Computed values

| compound | symmetry | experiment | functional | remark | result |
|---|---|---|---|---|---|
| ZnNi$_{9}$O$_{10}$ | P$\bar{1}$, No. 2 | - | HSE06 | without scattering by spins | lattice thermal conductivity κ$_{a}$ at room temperature (Boltzmann transport, HSE06 hybrid functional) 20.40 W/(m K); HSE06 phonon thermal conductivity in the b direction at room temperature from Boltzmann transport theory 21.31 W/(m K); lattice part of the thermal conductivity parallel to c at room temperature (Boltzmann transport theory, HSE06 hybrid DFT) 18.94 W/(m K); directionally averaged lattice thermal conductivity κ$_{L}$ of the isotopically pure crystal at room temperature from the HSE06 phonon BTE 20.61 W/(m K); lattice thermal conductivity along the most conductive direction at room temperature from the Boltzmann transport equation with HSE06 21.33 W/(m K) |
| spinel ZnGa$_{2}$O$_{4}$ | - | thermal conductivity 22.1 W/(m K) (single crystal, 295 K, laser flash diffusivity), thermal conductivity 22.9 W/(m K) (single crystal, 295 K, 2-omega method) | HSE06 | - | lattice thermal conductivity κ$_{a}$ at room temperature (Boltzmann transport, HSE06 hybrid functional) 23.32 W/(m K); HSE06 phonon thermal conductivity in the b direction at room temperature from Boltzmann transport theory 23.32 W/(m K); lattice part of the thermal conductivity parallel to c at room temperature (Boltzmann transport theory, HSE06 hybrid DFT) 23.32 W/(m K); HSE06 BTE mean free path Λ$_{50}$ at 50% thermal conductivity accumulation at room temperature 182.2 nm; directionally averaged lattice thermal conductivity κ$_{L}$ of the isotopically pure crystal at room temperature from the HSE06 phonon BTE 23.68 W/(m K); fraction of the scattering of heat-carrying phonons arising from four-phonon (4ph) processes in an HSE06 Boltzmann transport calculation at room temperature 4.2 % |
| BeCo$_{2}$O$_{4}$ | P6$_{3}$mc, No. 186 | - | HSE06 | - | lattice thermal conductivity κ$_{a}$ at room temperature (Boltzmann transport, HSE06 hybrid functional) 57.57 W/(m K); HSE06 phonon thermal conductivity in the b direction at room temperature from Boltzmann transport theory 57.57 W/(m K); lattice part of the thermal conductivity parallel to c at room temperature (Boltzmann transport theory, HSE06 hybrid DFT) 58.27 W/(m K); HSE06 BTE mean free path Λ$_{50}$ at 50% thermal conductivity accumulation at room temperature 133.3 nm; directionally averaged lattice thermal conductivity κ$_{L}$ of the isotopically pure crystal at room temperature from the HSE06 phonon BTE 58.20 W/(m K); fraction of the scattering of heat-carrying phonons arising from four-phonon (4ph) processes in an HSE06 Boltzmann transport calculation at room temperature 1.2 % |